rev-vdW-DF2 run on ordered PbS0.5Se0.5 (R-3m), neutral Se-on-S antisite, 28-atom cell finished: calculated widest band gap in the vicinity of the Fermi level = 0.207 eV, calculated highest occupied to lowest unoccupied eigenvalue gap = 0.207 eV [expt.: undoped PbS0.5Se0.5 (alloy, Fm-3m): band gap = 0.33 eV (300 K)]
HSE06@PBE run on WSeTe (P-6m2), neutral Se-on-Te antisite, 24-atom cell finished: calculated widest band gap in the vicinity of the Fermi level = 1.042 eV, calculated highest occupied to lowest unoccupied eigenvalue gap = 1.042 eV